tetragonal MnCoAl2 (space group No. 123), (103) face by r²SCAN -> surface energy 1.99 J/m^2
ZrTe5 (space group Cmcm) by Meep, on r2SCAN -> extinction ratio of the wire-grid polariser at a wavelength of 365 nm 24.8 dB, wire-grid transmission for the passed polarisation at 365 nm 66 %
tetragonal BaSr3Zr4O12 (space group No. 123) by r2SCANh -> average volume per atom 14.3 Å^3/atom
RbPO2F2 (space group Pnma) by r²SCAN -> lowest Grüneisen coefficient of Brillouin-zone-centre vibrations with frequencies exceeding 50 cm⁻¹ -0.04, mode Grüneisen parameter γi for the highest zone-centre optical mode 0.10, slope of wavenumber versus pressure for the highest mode at the Brillouin zone centre 7.79 cm⁻¹ per GPa, highest Γ-point phonon frequency without LO–TO splitting 1326 cm-1, pressure derivative of the highest Raman-active phonon frequency 7.79 cm⁻¹ per GPa, bulk modulus B under hydrostatic conditions 17 GPa
CuMg2InS4 (space group Pmn21), bands: hse06, direction: fastest, kelvin: 600, field: 100, length: 50 by ensemble Monte Carlo (on r2SCAN's valleys corrected by HSE06) -> transient electron drift velocity averaged over the initial 50 nm at 100 kV/cm and 600 K 1.17 10⁷ cm/s, μe along the field (Monte Carlo, 600 K) 160 cm²/(V s)
rhombohedral TlScSe2 (space group No. 166), temperature: 300, mass of: Se, mass: 32.1 by Boltzmann equation in r2SCAN+rVV10, with Se's mass set to 32.1 -> orientation-averaged phonon thermal conductivity at 300 K from the Boltzmann transport equation using r²SCAN and a modified mass for one element 2.35 W/m-K, maximum directional κL at 300 K from the r2SCAN phonon Boltzmann transport equation with one element's mass modified 2.66 W/m-K, lattice thermal conductivity along the least conductive direction at 300 K (BTE, r2SCAN, one element's atomic mass modified) 1.72 W/m-K, r2SCAN-BTE phonon thermal conductivity anisotropy factor (highest/lowest direction) at 300 K after changing the atomic mass of one element 1.55, direction-averaged κL at 300 K without isotope scattering (r2SCAN phonon BTE, modified atomic mass for one element) 2.37 W/m-K, mean relative phonon linewidth at 300 K (BTE, r2SCAN, one element's mass changed) 3.05 %
tetragonal Ba3Bi2O6 (space group No. 139) by r2SCAN+rVV10 -> average volume per atom 19.0 Å^3/atom
Rh2O3(II), (102) face by r²SCAN -> surface energy 1.88 J/m^2
triclinic Zn2Cr5(PO4)6 (space group No. 2) by r2SCAN+rVV10 -> shear modulus G 69 GPa, modulus of elasticity 179 GPa
rutile TiO2, element: Ti by harmonic phonons in HSE06 (as a correction to r2SCAN's) -> HSE06 frequency of the softest zone-centre optic mode (negative when imaginary) 75 cm-1, HSE06 highest zone-center phonon frequency without the non-analytical correction 828 cm-1, HSE06 frequency of the lowest cell-doubling zone-boundary mode (imaginary modes shown as negative) 47 cm-1, highest HSE06 phonon frequency 835 cm-1; vs experiment: highest zone-centre phonon = 826 cm⁻¹ (rutile, Raman)
tetragonal zircon BiVO4, temperature: 300, grain: 20, mass of: Bi, mass: 140.9 by Boltzmann equation in r2SCAN, with Bi's mass set to 140.9 -> coherence fraction κC/(κP + κC) at 300 K from r2SCAN BTE calculations with one element's mass modified 24.10 %, four-phonon contribution to the total scattering rate of heat-carrying phonons at 300 K with one element's mass modified (BTE, r2SCAN) 18.3 %, phonon mean free path at 50% cumulative lattice thermal conductivity at 300 K (BTE, r2SCAN, one element's mass changed) 5.2 nm, lattice thermal conductivity along the a axis at 300 K from the Boltzmann transport equation in r2SCAN with the atomic mass of one element changed 1.68 W/m-K, phonon thermal conductivity along the b axis at T = 300 K from r²SCAN Boltzmann transport calculations with the mass of one atomic species modified 1.68 W/m-K, r²SCAN Boltzmann transport lattice thermal conductivity κ_lat along c at 300 K with an artificial mass for one element 2.62 W/m-K
CaHfBr6 (space group P-31m) by PBE0 -> calculated direct gap Eg^dir 4.77 eV, calculated band gap with SOC 4.75 eV, mass density 3.31 g cm⁻³, decomposition energy (negative if stable) 18 meV atom⁻¹